Calculated properties

crystal & symmetry & case & method & remark & computed electronic band gap [eV] & lab value \\
\hline
ordered Ga0.5Al0.5P0.375As0.625 & #6 & +0.8% [010] uniaxial strain & HSE06@PBE & - & 1.77 & - \\
Pb2HgSeTe2 & #164 & - & r2SCAN+SOC & - & 0.00 & - \\
ordered W0.75Mo0.25S2 & #187 & -1.2% [0001] uniaxial strain & r2SCAN+rVV10 & - & 0.84 & W0.75Mo0.25S2 (alloy, P63/mmc): band gap 2.27 eV (1 layer, 300 K, scanning tunnelling spectroscopy) \\
LaTiTaO6 & #33 & biaxially strained by -1.5% in the (001) plane & GGA-PBE & - & 3.00 & - \\
Sr2PbTiO6 & #99 & - & PBE0 & - & 2.64 & - \\
2H-MoTe2 & #194 & biaxially strained by +4.5% in the (0001) plane & GLLB-SC & - & 0.48 & unstrained MoTe2 (2H, P63/mmc): band gap 1.0 eV (bulk, indirect) \\
Sc2GaAlO6 & Cm & - & GGA-PBEsol & - & 3.96 & - \\
Sb3B5N8 & P3m1 & - & r2SCAN+D3(BJ)+SOC & - & 0.00 & - \\
LiYPCl & #160 & - & HSE06@PBE & - & 2.68 & - \\
Mg5Al & #10 & - & GGA-PBE & - & 0.00 & - \\
ordered Sn0.75Si0.25O2 & #3 & in the Sn3GeO8 lattice & HSE06@PBE & - & 2.95 & - \\
rutile HfO2 & P42/mnm & - & HSE06 & - & 5.61 & HfO2 (phase not stated): band gap 5.78 eV \\
FePb2TaO6 & #225 & -3% [001] uniaxial strain, lateral dimensions fixed & GGA-PBE & not the ground state & 0.00 & - \\
TiSiO4 & #65 & biaxially strained by -3% in the (001) plane & r²SCAN & - & 1.74 & - \\
2H-Au & - & biaxially strained by +0.5% in the (11-20) plane & r2SCAN+D4 & - & 0.00 & unstrained Au (Fm-3m): band gap 0 eV (a metal, no gap) \\
ordered W0.25Mo0.75Se0.5Te1.5 & #187 & shear strain of +3.38% between the [11-20] and [1-100] directions & GLLB-SC & - & 0.46 & - \\